First-principles data

NaTl3F4 (R-3m)
functional: DFT-PBE
volume: 20.2 Å³/atom

LiGaGe2N4 (I-4)
functional: r²SCAN+rVV10
volume: 10.8 Å³/atom

Pb2Ta3S6 (R3m)
functional: DFT (LDA)
volume: 19.9 Å³/atom

Y2Tl (P63/mmc)
functional: r²SCAN+rVV10
volume: 27.9 Å³/atom

CuTl2Se (P4/nmm)
functional: DFT-r2SCAN
volume: 25.0 Å³/atom

Ca2Pd2H5 (P4/mmm)
functional: r²SCAN+rVV10
volume: 11.0 Å³/atom

Cs2ZnBr4 (Pnma)
functional: r²SCAN+rVV10
volume: 36.8 Å³/atom
expt.: volume = 38.24 Å³/atom (diffraction)

K2Al2Sb2O7 (P-3m1)
functional: DFT-HSE06
volume: 17.4 Å³/atom
expt.: volume = 17.00 Å³/atom (293 K, diffraction)

Li2HgSnSe4 (I-4)
functional: DFT-HSE06
volume: 26.5 Å³/atom

MgPH (C2)
functional: DFT-r2SCAN
volume: 17.3 Å³/atom

Cr4TaN5 (P-6m2)
functional: DFT-r2SCAN
volume: 9.3 Å³/atom

ScAlB4 (P6/mmm)
functional: DFT-r2SCAN
volume: 9.2 Å³/atom

Li2HgSiTe4 (I-4)
functional: DFT-r2SCAN
volume: 31.1 Å³/atom

LiScS2 (Cmmm)
functional: DFT-r2SCAN
volume: 17.7 Å³/atom

Nb7MoC8 (Fm-3m)
functional: DFT-r2SCAN
volume: 11.1 Å³/atom

Na2PdS2 (Cmc21)
functional: r²SCAN+rVV10
volume: 19.6 Å³/atom

Cs2RbSbO3 (P21)
functional: DFT-r2SCAN
volume: 26.1 Å³/atom

LuPd2Au (I-4m2)
functional: DFT-r2SCAN
volume: 17.3 Å³/atom

Au4Tl3 (R-3m)
functional: DFT-r2SCAN
volume: 22.9 Å³/atom

Rb2Au3TlSb2 (R-3m)
functional: r²SCAN+rVV10
volume: 30.6 Å³/atom

Y3CSb (Cmcm)
functional: DFT-r2SCAN
volume: 23.7 Å³/atom

SrSn3 (Pm-3m)
functional: DFT-r2SCAN
volume: 28.4 Å³/atom

ZrAu2Zn (Fm-3m)
functional: DFT-r2SCAN
volume: 17.8 Å³/atom

V2O5 (Pnma)
functional: r²SCAN+rVV10
volume: 10.2 Å³/atom
expt.: V2O5 (Pmmn): volume = 12.80 Å³/atom (292 K, diffraction)